{"compound": "ordered Zr0.25Ti0.75Si2", "space_group": "Cm", "method": "GGA-PBEsol", "average volume per atom [Å3/atom]": 14.6}
{"compound": "ordered Cd0.2Mg0.8O", "space_group": "I-4m2", "method": "r²SCAN", "average volume per atom [Å3/atom]": 12.7}
{"compound": "hexagonal-diamond Ge", "space_group": "P63/mmc", "system": "+2.4% uniaxial strain along [11-20]", "method": "GGA-PBE", "remark": "without LO-TO splitting", "maximum zone-center phonon frequency (no LO-TO splitting) [cm-1]": 269, "experiment": "unstrained Ge (4-layer polytype, P63/mmc): highest zone-centre phonon = 299 cm⁻¹ (powder, Raman)"}
{"compound": "AlB7N8", "space_group": "Imm2", "system": "at 2 GPa", "method": "PBE+D3(BJ)", "average volume per atom [Å3/atom]": 9.0}
{"compound": "Cs2MoZnF6", "space_group": "Fm-3m", "method": "HSE", "net spin moment [μ_B/atom]": 0.20}
{"compound": "Sr3Mn2P4", "space_group": "C2/c", "method": "GGA-PBE", "formation energy per atom [eV per atom]": -0.82}
{"compound": "MoReSe4", "space_group": "P-6m2", "method": "PBE+D3(BJ)", "average volume per atom [Å3/atom]": 19.4}
{"compound": "ordered AlP0.5As0.5", "space_group": "P-4m2", "system": "+4.5% [001]/[110] shear strain", "method": "PET-MAD-S 1.6 (machine-learned potential)", "E_strain [meV/atom]": 7.533, "shear stress component [GPa]": 2.550}
{"compound": "PbBr2", "system": "sheet, +2.4% biaxial strain in its plane", "method": "PET-OMat-S (machine-learned potential)", "E_strain [meV/atom]": 3.935, "average in-plane stress σ2D (+ tensile, − compressive) [N/m]": 0.434}
{"compound": "CoPt3Ge4", "space_group": "Pm", "system": "(001) in-plane biaxial strain of +1.5%", "method": "SevenNet-l3i5 (machine-learned potential)", "E_strain [meV/atom]": 2.795, "average in-plane stress (tensile positive) [GPa]": 1.820}
{"compound": "Mo", "space_group": "Fm-3m", "method": "GGA-PBE", "density [g cm⁻³]": 9.924, "average nearest-neighbor distance ⟨dNN⟩ [Å]": 2.832, "lattice parameter a [Å]": 4.005, "average nearest-neighbor distance at the 12-coordinate Mo site [Å]": 2.832, "experiment": "Mo (Im-3m): density = 10.22 g/cm³ (at STP)"}
{"compound": "LiBiO2", "space_group": "P63/mmc", "method": "GGA-PBE", "average electron effective mass [m_0]": 0.41}
{"compound": "HgPSeS2", "system": "sheet", "method": "HSE06@PBE", "calculated band gap Eg [eV]": 2.66}
{"compound": "LiTi2Fe6O13", "space_group": "P1", "method": "r²SCAN", "largest single-site spin moment (m_max) [Bohr magnetons]": 4.110}
{"compound": "Mn3NiN", "space_group": "P4/mmm", "system": "uniaxially strained by -1% along [110]", "method": "GGA-PBE", "net spin moment [μ_B/atom]": 0.93}
{"compound": "Co2NiSi6", "space_group": "I4/mmm", "system": "uniaxially strained by -1% along [100]", "method": "MACE-MPA-0 (machine-learned potential)", "E_strain [meV/atom]": 0.781, "applied uniaxial stress (σ > 0 for tension) [GPa]": -1.892}